Computed values

TiSiO4 [I4_1md]
functional: MACE-MPA-0 (machine-learned potential)
V/N: 9.3 Å³/atom

SrAl2PbO6 [P4/mmm], under an applied pressure of 12 GPa
functional: PW91
V/N: 10.4 Å³/atom

Ga3AlN4 [P-43m], +1% uniaxial strain along [111], other dimensions held
functional: LDA
calculated Eg (direct): 2.394 eV
lab value: Ga3AlN4 (alloy, P63mc): band gap 3.95 eV (film, 106 nm, 300 K, spectroscopic ellipsometry)

Ni2PBr [P3m1], with the lattice vectors of Ni2PCl
functional: PBEsol
density of states N(E) averaged over approximately EF ± 0.2 eV: 0.869 states/eV per atom
average band velocity magnitude at EF: 2.146 10⁵ m/s
electron spin polarization in an energy window around EF: -18.48 %
largest single-site spin moment (m_max): 0.353 μB

4H-ZnS, +1.5% (0001) biaxial strain
functional: PBEsol
V/N: 19.6 Å³/atom
lab value: unstrained ZnS (4-layer polytype, P63mc): volume 19.81 Å³/atom (diffraction)

Tl4PbTe3 [I4/mcm], +1.5% (001) biaxial strain
functional: PBEsol
V/N: 31.6 Å³/atom
lab value: unstrained Tl4PbTe3 (I4/mcm): volume 31.96 Å³/atom (diffraction)

wurtzite MgO [P63mc], -0.8% uniaxial strain along [11-20]
functional: PBEsol
calculated Eg (direct): 3.407 eV
lab value: unstrained MgO (Fm-3m): band gap 7.7 eV (direct, optical)

ZrN [P6_3/mmc]
functional: r2SCAN
remark: without LO-TO splitting
highest Γ-point phonon frequency: 623 cm^-1

AlSb [Immm]
functional: PET-OMAD-S (machine-learned potential)
formation energy per atom: 0.05 eV atom⁻¹
lab value: AlSb (cubic, F-43m): formation enthalpy -50.2 kJ/mol (298 K)

Al3B5N8 [Cm], uniaxial strain ε = +1% along [100]
functional: r2SCAN
calculated Eg (direct): 3.862 eV

NiRu [P4/mmm]
functional: r2SCAN
lowest zone-centre optic mode frequency (negative when imaginary): 183.5 cm^-1

PtIr [R-3m]
functional: PBEsol
theoretical density: 22.12 g/cc
average distance from each atom to its closest neighbor: 2.732 Å
a-axis lattice constant: 2.747 Å
lattice constant c: 13.35 Å
average distance from the Ir site to its 12 nearest neighbors: 2.739 Å

fluorite-type LuH2 [Fm-3m], -1% biaxial strain in the (001) plane
functional: PBEsol+D3(BJ)
calculated E_gap: 0.00 eV
lab value: unstrained LuH2 (Fm-3m): band gap 0 eV (a metal, no gap)

ordered Zr0.75Ti0.25O2 [R-3m]
functional: mBJ
calculated Eg (direct): 3.306 eV

Ni7Al2Ga2 [P-6m2], -1% (0001) biaxial strain
functional: PBE
V/N: 12.3 Å³/atom

cubic perovskite KNbO3
functional: mBJ
calculated E_gap: 2.32 eV

AgPb3 [I4/mmm], -1.5% biaxial strain in the (100) plane
functional: PBE
density of states N(E) averaged over approximately EF ± 0.2 eV: 0.433 states/eV per atom
average band velocity magnitude at EF: 9.384 10⁵ m/s
ΔE vs. the undeformed cell: 1.272 meV per atom
avg. in-plane stress (+ = tension): -0.434 GPa

Ge
functional: GFN1-xTB (tight binding)
V/N: 24.4 Å³/atom
lab value: volume 22.64 Å³/atom (298 K, diffraction)

ordered In0.5Ga0.5N [Cm]
functional: PET-OMAD-S (machine-learned potential)
V/N: 13.3 Å³/atom

Ta2MoGa [Fm-3m]
functional: PBEsol
lowest zone-centre optic mode frequency (negative when imaginary): 97.35 cm^-1

3C-SiC [F-43m], +1% biaxial strain in the (001) plane
functional: HSE06@PBE
calculated Eg (direct): 5.706 eV
lab value: unstrained SiC (3C, F-43m): smallest direct gap 6.0 eV (298 K)

Ge3Sn2SiN8 [Pm]
functional: PBEsol
calculated Eg (direct): 1.431 eV

GaAl2N3 [P3m1]
functional: r2SCAN
me*: 0.26 m0

TiHf2VO8 [P2]
functional: RPBE
magnetization M: 0.08 μB/atom

Cd2TeS [P-4m2]
functional: PBE
a-axis lattice constant: 4.444 Å
lattice constant c: 6.256 Å
theoretical density: 5.167 g/cc
average distance from each atom to its closest neighbor: 2.669 Å

zeta′-Au5Sn
functional: vdW-DF2
formation energy per atom: 0.01 eV atom⁻¹
lab value: formation enthalpy -34.8 kJ/mol, or -0.0601 eV/atom (ζ′, hcp)

cubic SrTiO3, +1.6% [110] uniaxial strain, lateral dimensions fixed
functional: HSE06
calculated E_gap: 3.20 eV
lab value: unstrained SrTiO3 (Pm-3m): band gap 3.1 eV (powder, diffuse reflectance)

Ti3MoSi3Ge [Pm], -1% uniaxial strain along [100]
functional: PBEsol
remark: doubtful: it relaxed to a cell whose proportions differ from the given one's by over 8%
density of states N(E) averaged over approximately EF ± 0.2 eV: 0.583 states/eV per atom
ΔE vs. the undeformed cell: 0.755 meV per atom
σ_uniaxial (tensile > 0): -1.633 GPa

Cs3BrI2 [C2/m]
functional: SevenNet-l3i5+D3(BJ) (machine-learned potential)
V/N: 45.0 Å³/atom

VNbO4 [Cmmm], +1% biaxial strain in (001), no Poisson relaxation
functional: PET-OMat-S (machine-learned potential)
ΔE vs. the undeformed cell: 2.760 meV per atom
avg. in-plane stress (+ = tension): 3.708 GPa

Fe4STe3 [Pmm2], +2% biaxial strain in the (100) plane
functional: PBEsol
remark: doubtful
a-axis lattice constant: 3.552 Å
lattice constant b: 7.375 Å
lattice constant c: 6.325 Å
theoretical density: 6.396 g/cc
average distance from each atom to its closest neighbor: 2.353 Å
shortest Te nearest-neighbour distance: 2.487 Å

alpha-Bi2Pd [C2/m], started as C2/m
functional: PBE+D3(BJ)
formation energy per atom: -0.25 eV atom⁻¹